Computed values

perovskite NdRhO3 (Pnma) was studied in r²SCAN, where its E_f equals -2.37 eV/atom.

As measured, MgAl2O4 (Fd-3m) has a formation enthalpy of -2299 kJ/mol, or -3.404 eV/atom (298 K, NIST-JANAF thermochemical tables). magnesium aluminium oxide (R-3m, no. 166) was studied in r²SCAN, where its E_f equals -3.09 eV/atom.

OsSe6 (C2/m, no. 12) was studied in r²SCAN+rVV10, where its E_f equals 0.01 eV/atom.

Ca3Sb (I4/mmm, no. 139) was studied in r²SCAN, where its E_f equals -0.74 eV/atom.

Within r²SCAN, ordered MgMnGe0.5Si0.5 (P4mm, no. 99) is found to have an E_f of -0.28 eV/atom.

Within r²SCAN, WRe4OsC3 (Cmc21) is found to have an E_f of -0.03 eV/atom.

Within r²SCAN, Ta2RuAu (P4/mmm, no. 123) is found to have an E_f of -0.19 eV/atom.

Y2MnCoSn2 (P21/m, no. 11) was studied in r²SCAN, where its E_f equals -0.54 eV/atom.

Zn7Be4Si5B2O24 (P1, no. 1) was studied in HSE, where its E_f equals -2.38 eV/atom.

Cu2NiIn (C2/m, no. 12) was studied in r²SCAN, where its E_f equals -0.10 eV/atom.

Mn2Fe2AlB4 (Immm, no. 71) was studied in r²SCAN, where its E_f equals -0.32 eV/atom.

Pt2PdGa (I4/mmm, no. 139) was studied in GGA-PBEsol, where its E_f equals -0.41 eV/atom.

Within r²SCAN, TlGeSe3 (P21/c, no. 14) is found to have an E_f of -0.36 eV/atom.

WB2 (R-3m) was studied in r²SCAN, where its E_f equals -0.35 eV/atom.

Within r²SCAN+rVV10, KIrSi (P4/nmm, no. 129) is found to have an E_f of -0.48 eV/atom.

Within r²SCAN, La11CoNiSb10Te (P1, no. 1) is found to have an E_f of -1.39 eV/atom.